formula & space group & theory & volume [Å³/atom] & experiment \\
\hline
AlCu & P4/mmm, No. 123 & EAM (force field) & 12.6 & AlCu (C2/m): volume 14.03 Å³/atom (diffraction) \\
Sc$_3$BiO$_6$ & R3, No. 146 & PBE & 12.9 & - \\
TaAl & R-3m, No. 166 & PET-OMat-S (machine-learned potential) & 17.4 & - \\
ordered Mg$_{0.25}$Zn$_{0.75}$S & P-43m, No. 215 & LDA & 19.6 & - \\
ScV$_2$Ni$_2$N$_5$ & Cmmm, No. 65 & MACE-MPA-0 (machine-learned potential) & 14.1 & - \\
In$_3$PAs$_2$ & C222$_1$, No. 20 & SevenNet-0 (machine-learned potential) & 28.3 & - \\
tetragonal CsAuI$_3$ & - & SevenNet-l3i5 (machine-learned potential) & 44.4 & volume 41.49 Å³/atom (297 K, diffraction) \\
BeZn2S3 & P3m1 & PBEsol & 17.6 & - \\
HInO$_2$ & Pmn2$_1$, No. 31 & LDA & 9.5 & volume 9.80 Å³/atom (diffraction) \\
Al$_2$B$_3$As$_2$P$_3$ & Cm, No. 8 & PBEsol & 15.5 & - \\
ordered W$_{0.5}$Mo$_{0.5}$ & Cmmm, No. 65 & PBEsol & 15.5 & - \\
Mg$_3$SbAsP$_4$ & P-43m, No. 215 & r2SCAN & 24.0 & - \\
ordered SrHf$_{0.5}$Zr$_{0.5}$O$_3$ & P4/mbm, No. 127 & PBE & 14.1 & - \\
CuAu-ordered Al$_{0.5}$Ga$_{0.5}$As & P-4m2, No. 115 & PBEsol & 22.8 & - \\
Ga3Al3As5P & Cm & GFN1-xTB (tight binding) & 22.6 & - \\
aluminum arsenide & - & optB88-vdW & 23.5 & volume 22.67 Å³/atom (diffraction) \\
HfZrTiMoSi8 & P2 & AM05 & 14.6 & - \\
W$_2$MoSi$_6$ & C222, No. 21 & PBE & 13.6 & - \\
Ta$_3$SbO$_8$F$_4$ & Fmmm, No. 69 & SevenNet-0 (machine-learned potential) & 15.2 & - \\
Cd$_3$SeTe$_2$ & Imm2, No. 44 & bond-order (force field) & 31.7 & - \\
MnFeCo$_2$ & P4/mmm, No. 123 & PBEsol & 11.2 & - \\
LaNiSi$_2$ & Cmcm, No. 63 & MACE-MPA-0 (machine-learned potential) & 18.1 & - \\
NiAs-type SnCu & - & PBE & 19.3 & volume 19.33 Å³/atom (diffraction) \\
CuSn4 & Ccce & PBEsol & 23.3 & - \\